{"compound": "ZrNi2Sb", "space_group": "P63/mmc, #194", "method": "r2SCAN", "DOS within ~0.4 eV of E_F [states/eV per atom]": 0.600}
{"compound": "TiBr2I", "space_group": "Amm2, #38", "system": "O_{i}⁰, 32-atom cell", "method": "HSE06+D3(BJ)", "remark": "doubtful", "calculated largest gap near E_F [eV]": 1.189}
{"compound": "(001) Rh4Ni surface", "space_group": "Immm, #71", "system": "19.7 Å film", "method": "MS0", "WF [eV]": 4.69}
{"compound": "copper selenate", "space_group": "C2/c, #15", "system": "Te_{Se}, 1 in 6", "method": "r²SCAN+D3(BJ)-ATM", "total magnetic moment per cell [μ_B]": 6, "maximum site-projected spin moment [μ_B]": 0.697}
{"compound": "LaLu3Al4O12", "space_group": "Im-3m, #229", "method": "PBEsol", "electron band mass [m_0]": 0.47}
{"compound": "SrPt2CuGa", "space_group": "I-4m2, #119", "system": "Cd_{Cu}, 1 in 5", "method": "HSE06", "DOS within ~0.4 eV of E_F [states/eV per atom]": 0.329}
{"compound": "Ga4AlN4P", "space_group": "Imm2, #44", "method": "r2SCAN", "a-axis lattice constant [Å]": 3.312, "cell parameter along the b axis [Å]": 3.321, "lattice parameter c [Å]": 23.22}
{"compound": "(110) Bi2Ge2O7 surface", "space_group": "C2/m, #12", "system": "5.7 Å film", "method": "r2SCAN", "calculated min. direct gap [eV]": 3.361}
{"compound": "SrPt4Ga2", "space_group": "P42/mnm", "system": "neutral B interstitial, 28-atom cell", "method": "HISS", "DOS within ~0.4 eV of E_F [states/eV per atom]": 0.260}
{"compound": "K3ZnF6", "space_group": "P-1, #2", "method": "BEEF-vdW", "DOS within ~0.4 eV of E_F [states/eV per atom]": 1.113}
{"compound": "wurtzite-stannite Cu2CdSiS4", "method": "r2SCAN", "volume per atom [Å3/atom]": 19.1, "measured": "volume = 19.24 Å³/atom (diffraction)"}
{"compound": "Sn2InSbTe5", "space_group": "P21", "system": "sheet, 2 layers", "method": "HSE06", "remark": "doubtful: differences from other cells or methods may come from unequal k-meshes, smearings or other settings", "electron band mass [m_0]": 0.27}
{"compound": "(010) Zn3S2Te surface", "space_group": "Imm2, #44", "system": "11.9 Å film", "method": "HSE06", "EA [eV]": 3.33}
{"compound": "BaHfAs2", "space_group": "P63/mmc, #194", "method": "HSEsol", "DOS within ~0.4 eV of E_F [states/eV per atom]": 0.104}
{"compound": "Ta3Cr", "space_group": "Fm-3m", "method": "LAK", "DOS within ~0.4 eV of E_F [states/eV per atom]": 1.167}
{"compound": "Cu3AsS4", "space_group": "P-43m, #215", "system": "Va_{Cu}⁰, 32-atom cell, from the pure elements", "method": "LDA", "remark": "doubtful: it includes the strain energy of another functional's geometry", "formation enthalpy [eV]": 1.12}
{"compound": "Ni2HfGe2", "space_group": "P4/nmm, #129", "system": "Va_{Ni}⁰ (4-fold site), 40-atom cell", "method": "PBEsol", "DOS within ~0.4 eV of E_F [states/eV per atom]": 0.435}
{"compound": "Ru2Co3", "system": "thin (001)-oriented layer, about 13 Å thick ({110} on the underlying cubic axes)", "method": "vdW-DF-C09", "net magnetic moment μ [μB/atom]": 0.69}
{"compound": "(10-10) Ti3Nb3Ge2Si surface", "space_group": "P-62m, #189", "system": "11.8 Å film", "method": "HSE12s", "remark": "doubtful: it includes the strain energy of another functional's geometry", "surface formation energy [J m⁻²]": 2.44}
{"compound": "(001) MnFe4 surface", "space_group": "I4/mmm, #139", "system": "21.0 Å film", "method": "MEAM (force field)", "surface formation energy [J m⁻²]": 2.48}
{"compound": "ScIn6AlN8", "space_group": "C2/m", "system": "neutral In vacancy (site 2 of 3), 32-atom cell", "method": "HSE06", "calculated largest gap near E_F [eV]": 0.522, "calculated HOMO-LUMO gap [eV]": 0.000, "total magnetic moment per cell [μ_B]": 3, "maximum site-projected spin moment [μ_B]": 0.487}
{"compound": "Li4Ca3Si2N6", "space_group": "C2/m", "system": "neutral N vacancy (4-fold site), 30-atom cell", "method": "HSE06", "calculated largest gap near E_F [eV]": 1.609, "calculated HOMO-LUMO gap [eV]": 0.845, "total magnetic moment per cell [μ_B]": 1, "maximum site-projected spin moment [μ_B]": 0.072}
{"compound": "Sr2Au4AlSn3", "space_group": "P-4m2, #115", "system": "Va_{Au}⁰ (site 2 of 3), 30-atom cell, from the pure elements", "method": "PBEsol", "formation enthalpy [eV]": 0.96}
{"compound": "V5Ga2Si", "space_group": "Fmmm, #69", "system": "Va_{Ga}⁰, 32-atom cell, from the pure elements", "method": "LDA", "remark": "doubtful: it includes the strain energy of another functional's geometry", "formation enthalpy [eV]": 2.50}
{"compound": "IrCo6Pt", "space_group": "Pmmm, #47", "system": "Co_{Ir}⁰, 32-atom cell", "method": "r2SCAN", "DOS within ~0.4 eV of E_F [states/eV per atom]": 0.906, "near-E_F spin polarization [%]": -63.41, "total magnetic moment per cell [μ_B]": 50.86, "maximum site-projected spin moment [μ_B]": 2.000}
{"compound": "(010) potassium pentaselenide surface", "space_group": "C2/m, #12", "system": "12.4 Å film", "method": "GW (G0W0 from r²SCAN)", "calculated E_gap [eV]": 2.16}
{"compound": "Mg2Zn5S7", "space_group": "R3m, #160", "system": "Li_{Zn} (site 5 of 5), 1 in 15", "method": "PET-OMat-S+D3(BJ) (machine-learned potential)", "substitution energy [eV]": 0.02}
{"compound": "(110) ordered Mg0.5Hg0.5S surface", "space_group": "Pmc21, #26", "system": "10.6 Å film", "method": "SevenNet-0 (machine-learned potential)", "surface formation energy [J m⁻²]": 0.31}
{"compound": "Al2Ge2O7", "space_group": "C2/c", "method": "LDA", "calculated E_gap [eV]": 3.59}
{"compound": "Nb4B2SnS", "space_group": "P-6m2, #187", "method": "PBEsol", "remark": "doubtful: the average over energy may be far from the value at the Fermi level itself, and can even change the other way", "DOS within ~0.4 eV of E_F [states/eV per atom]": 0.401}
{"compound": "AlB2As3", "space_group": "I-4m2, #119", "method": "HSE12s", "calculated min. direct gap [eV]": 1.399}
{"compound": "NbVO5", "space_group": "Pnma", "system": "Bi substituting for Nb, 1 in 4", "method": "r²SCAN+D3(BJ)", "remark": "doubtful: it includes the strain energy of another functional's geometry", "substitution energy [eV]": 7.64}